Simulation summary

Calculations on NbFeSb (F-43m) with PBE0 yield a calculated band gap of 1.92 eV. In experiments on it, the band gap is 0.41 eV (room-temperature FTIR reflectance).

Calculations on cerussite (PbCO3) (Pnma) with HSEsol yield a calculated band gap of 4.55 eV. When it is measured, the band gap is 4.4 eV.

Calculations on monoclinic Al2Mo3O12 with hybrid DFT (HSE06) yield a calculated band gap of 5.43 eV.

With hybrid DFT (HSE06), we obtain for geikielite (MgTiO3) (R-3) (on the r2SCAN structure) a calculated band gap of 5.31 eV. In experiments on MgTiO3 (R-3), the band gap is 3.7 eV (298 K).

Calculations on defect chalcopyrite HgGa2Se4 (I-4) (on the r2SCAN+rVV10 structure) with hybrid DFT (HSE06) yield a calculated band gap of 1.90 eV. Experimentally, it has a band gap of 1.95 eV.

With revPBE, we obtain for alpha-SnSe (Pnma) a calculated band gap of 0.83 eV. Experimentally, it has a band gap of 0.92 eV (orthorhombic GeSe-type).

With LAK, we obtain for SrMg3SiN4 (I41/a) (on the r2SCAN structure) a calculated band gap of 3.45 eV. Measurements on it find a band gap of 3.9 eV (approximate).

Calculations on perite PbBiO2Cl (on the r2SCAN structure) with LC-ωPBE yield a calculated band gap of 7.71 eV. Experiment gives PbBiO2Cl (Cmcm) an optical gap of 2.45 eV (at an unstated temperature, by diffuse reflectance, on a powder).

Calculations on orthorhombic SrPbO3 (Pnma) with LAK yield a calculated band gap of 1.02 eV. When it is measured, the band gap is 1.76 eV (optical).

With BEEF-vdW, we obtain for BaFe2Se3 (Pnma) a calculated band gap of 0.49 eV. As measured, it has a band gap of 0.25 eV (single crystal, 300 K, optical conductivity onset from reflectivity).

With an optimally tuned hybrid with spin-orbit coupling, we obtain for Sr2Si5N8 (Pmn21) (on the r2SCAN structure) a calculated band gap of 5.13 eV. In the lab, Sr2Si5N8 (Pmn21) shows an optical gap of 4.68 eV (at an unstated temperature, by diffuse reflection, on a powder).

With PBE+D3, we obtain for Cu12Sb4S13 tetrahedrite a calculated band gap of 0.00 eV.

With DD-r2SCANH with spin-orbit coupling, we obtain for rhombohedral BiI3 (R-3) (on the r2SCAN+rVV10 structure) a calculated band gap of 2.19 eV. When it is measured, the band gap is 1.73 eV (trigonal layered, bulk).

With revPBE+D3, we obtain for NdScO3 (Pnma) (remark: 4f levels left out) a calculated band gap of 4.42 eV. In the lab, NdScO3 (Pnma) shows a band gap of 5.52 eV (film, ellipsometry).

With G0W0 from HSE06, we obtain for Ba3Bi2TeO9 (P-3c1) (on the r2SCAN structure) a calculated band gap of 3.86 eV.

With hybrid DFT (HSE06), we obtain for Cs3As (P63cm) (on the r2SCAN+rVV10 structure) a calculated band gap of 0.67 eV.